Calculated properties

* hexagonal close-packed ruthenium, at 16 GPa: rSCAN volume 12.9 Å³ per atom [observed: Ru (P63/mmc) at ambient pressure: volume 13.55 Å³/atom (diffraction)]